{"formula": "AgPtZn2", "sg": "P4/mmm, tetragonal", "xc": "WC", "volume [Å³/atom]": 14.5}
{"formula": "In2Al3N5", "sg": "R3m", "case": "+1% biaxial strain in the (0001) plane", "xc": "r2SCAN", "volume [Å³/atom]": 12.6}
{"formula": "stannite ZnCu2GeS4", "xc": "r2SCAN", "volume [Å³/atom]": 18.5}
{"formula": "BaIrZn3", "sg": "I4mm", "xc": "HSE06", "volume [Å³/atom]": 22.7}
{"formula": "SnPbNa2Cl6", "sg": "R3, rhombohedral", "xc": "r2SCAN", "volume [Å³/atom]": 28.7}
{"formula": "MoB3", "sg": "R-3m, rhombohedral", "case": "+2.4% biaxial strain in the (0001) plane", "xc": "CHGNet 0.3.0 (machine-learned potential)", "volume [Å³/atom]": 9.4}
{"formula": "ZnCdSeTe", "sg": "R3m, rhombohedral", "case": "-0.8% biaxial strain in the (10-10) plane", "xc": "LDA", "volume [Å³/atom]": 27.5}
{"formula": "Zn2STe", "sg": "R3m, rhombohedral", "xc": "r2SCAN", "volume [Å³/atom]": 23.9}
{"formula": "GaInRb2S4", "sg": "P2/m, monoclinic", "xc": "SevenNet-l3i5 (machine-learned potential)", "volume [Å³/atom]": 24.6}
{"formula": "Zn2Co2Si", "sg": "P-3m1, trigonal", "xc": "r2SCAN", "volume [Å³/atom]": 12.7}
{"formula": "rhombohedral AlBiO3", "case": "+2.4% biaxial strain in the (11-20) plane", "xc": "r²SCAN+D3(BJ)-ATM", "volume [Å³/atom]": 11.4}
{"formula": "SiSe2", "sg": "Fdd2", "xc": "PBEsol", "volume [Å³/atom]": 29.4, "experimental value": "SiSe2 (Ibam): volume = 28.25 Å³/atom (diffraction)"}
{"formula": "Lu3LaO6", "sg": "Pmn21, orthorhombic", "case": "+1% biaxial strain in the (100) plane", "xc": "r2SCAN", "volume [Å³/atom]": 13.1}
{"formula": "Au5Pd3Pt4", "sg": "Cm, monoclinic", "xc": "PET-OMAD-S (machine-learned potential)", "volume [Å³/atom]": 15.6}
{"formula": "ThCaBr6", "sg": "C2/m, monoclinic", "xc": "rVV10", "volume [Å³/atom]": 35.4}
{"formula": "γ-InSe", "xc": "vdW-DF2", "volume [Å³/atom]": 33.8}
{"formula": "Bi3Li12Sb", "sg": "Pm-3m, cubic", "xc": "PBEsol", "volume [Å³/atom]": 18.0}
{"formula": "In3GaNP2As", "sg": "Pm", "xc": "HSE06", "volume [Å³/atom]": 21.9}
{"formula": "AgF", "sg": "P63/mmc, hexagonal", "xc": "PBEsol+D3(BJ)", "remark": "doubtful: it relaxed to a cell whose proportions differ from the given one's by over 8%", "volume [Å³/atom]": 13.1, "experimental value": "AgF (Fm-3m): volume = 14.89 Å³/atom (diffraction)"}
{"formula": "Al3Ca2", "sg": "Immm, orthorhombic", "xc": "BLYP", "volume [Å³/atom]": 25.5}
{"formula": "TaCsOBrF3", "sg": "P1, triclinic", "xc": "rVV10", "volume [Å³/atom]": 22.2}
{"formula": "Cd3MgS3Se", "sg": "P3m1, trigonal", "case": "at 2 GPa", "xc": "HSE03", "volume [Å³/atom]": 24.9}
{"formula": "Ta2SiP3", "sg": "P-4m2", "xc": "MACE-MPA-0 (machine-learned potential)", "volume [Å³/atom]": 14.7}
{"formula": "tetragonal SrC2", "sg": "I4/mmm", "case": "-4.5% biaxial strain in the (001) plane", "xc": "HSE06", "volume [Å³/atom]": 17.6, "experimental value": "unstrained SrC2 (I4/mmm): volume = 19.09 Å³/atom (diffraction)"}